Task: estimate the PBEsol result for CdHgS2 (P3m1).
Answer: elastic tensor component C44 13.73 GPa, Voigt-Reuss-Hill Poisson ratio ν_VRH 0.377, v_L (polycrystal) 3.635 km/s, polycrystalline transverse sound velocity 1.616 km/s and θ_D from elastic constants 185.3 K

Task: estimate the PBEsol result for TiCd (P4/nmm).
Answer: electronic DOS in a window of about ±0.2 eV centered on the Fermi energy 0.613 states/eV per atom, avg. Fermi velocity v_F 3.581 10⁵ m/s, Drude plasma energy ħω_p averaged over directions 4.297 eV, Drude plasma frequency for light polarized in the basal plane 4.496 eV, c-axis unscreened plasma energy 3.867 eV and ρ × λ (directional average) 14.52 10⁻¹⁶ Ω m²

Q: What does PBEsol give for AlCuAgZr (P4mm)?
A: The E_form is -0.21 eV/atom.

Q: What does PBEsol give for löllingite (FeAs2)?
A: The θ_D from elastic constants is 534.1 K.
Experimentally, FeAs2 (Pnnm) has a Debye temperature of 510 K (single crystal, calorimetric, specific heat).

Q: What does PET-OMAD-S (machine-learned potential) give for TaSiC2 (P3m1)?
A: The modulus of rigidity (Hill average) is 81.51 GPa, the polycrystalline Young's modulus (Hill) is 215.3 GPa, the elastic tensor component C11 is 347.1 GPa, the elastic tensor component C12 is 93.16 GPa, the elastic tensor component C13 is 143.1 GPa and the elastic tensor component C33 is 351.0 GPa.

Q: What does PBEsol give for Al (Fm-3m)?
A: The volume per atom is 16.2 Å^3/atom.
As measured, it has a volume of 16.41 Å³/atom (diffraction).

Task: estimate the r2SCAN result for fluorite-type LaH2 (-1% biaxial strain in the (001) plane).
Answer: ρλ figure of merit for basal-plane transport 16.98 10⁻¹⁶ Ω m², ρ_0λ along c 17.67 10⁻¹⁶ Ω m², strain-induced change in total energy 0.893 meV atom⁻¹ and direction-averaged in-plane stress σ_ip (positive for tension) -0.936 GPa

Task: estimate the PBEsol result for AlNiRuMo (P4mm).
Answer: volume per atom 13.1 Å^3/atom

Q: What does rSCAN give for SrBa3O4 (Pm-3m) (remark: doubtful: it includes the strain energy of another functional's geometry)?
A: The mixing energy relative to SrO and BaO in the Fm-3m structure is 39.93 meV atom⁻¹.

Task: estimate the GLLB-SC result for ZrSiC2 (R3m).
Answer: m_e* 0.60 m_0

Q: What does PBEsol give for GaB3P4 (P-43m)?
A: The mass per unit volume is 3.476 g/cc, the mean nearest-neighbour (NN) spacing is 2.041 Å, the lattice parameter a is 4.762 Å, the B–neighbour distance averaged over the 4 closest atoms is 2.017 Å and the Ga–neighbour distance averaged over the 4 closest atoms is 2.211 Å.

Q: What does LDA give for Al2GaInN4 (I-42m)?
A: The E_form is -1.10 eV/atom.